{"compound": "CIY", "space_group": "C2/m", "system": "nanosheet, 1-layer", "method": "r2SCAN", "remark": "doubtful: it includes the strain energy of another functional's geometry", "energy of formation [eV per atom]": -1.17}
{"compound": "GaIn3Se2Te2", "space_group": "Cm", "system": "nanosheet, 1-layer", "method": "PBE+D3(BJ)", "energy of formation [eV per atom]": -0.30}
{"compound": "Ga2LaYO6", "space_group": "R32", "method": "MACE-MPA-0 (machine-learned potential)", "remark": "doubtful: the cell and its end members may not have kept one structure", "energy of mixing from GaLaO3 and GaYO3 in the R-3c structure [meV/atom]": 3.899}
{"compound": "wurtzite InN", "space_group": "P63mc", "measured": "volume = 15.39 Å³/atom (diffraction)", "method": "PET-MAD-S 1.6+D3(BJ) (machine-learned potential)", "volume [Å³ per atom]": 15.4}
{"compound": "hexagonal cadmium telluride", "space_group": "P63mc", "system": "(10-10) slab, t_film = 15.7 Å", "measured": "CdTe (P63mc): band gap = 1.47 eV (film, UV-Vis absorption)", "method": "HSE06@PBE", "calculated smallest direct gap [eV]": 1.928}
{"compound": "AlAs6In7P2", "space_group": "Pm", "method": "PBE+D3(BJ)", "energy of formation [eV per atom]": -0.21}
{"compound": "MgMn6Sn6", "space_group": "P6/mmm", "method": "PBEsol", "net moment [μB per atom]": 1.02}
{"compound": "HfS4Sn", "space_group": "I41/a", "system": "(110) slab, t_film = 4.4 Å", "method": "WC", "ionization potential [eV]": 5.81}
{"compound": "GeSi7", "space_group": "P3m1", "method": "rSCAN", "calculated widest gap near the Fermi level [eV]": 0.660, "calculated gap between filled and empty levels [eV]": 0.660}
{"compound": "calcium diantimonide", "space_group": "P21/m", "system": "(010) slab, t_film = 6.4 Å", "method": "PBE", "density of states within about 0.2 eV of the Fermi level [states/eV per atom]": 0.861}
{"compound": "NbS4Sn", "space_group": "P2/m", "system": "nanosheet, N = 2 layers", "method": "SCAN", "work function [eV]": 5.78}
{"compound": "zinc-blende tin carbide", "system": "(110) slab, 8.9 Å slab, dangling bonds saturated with H", "method": "PBE+D3(BJ)", "calculated smallest direct gap [eV]": 1.882}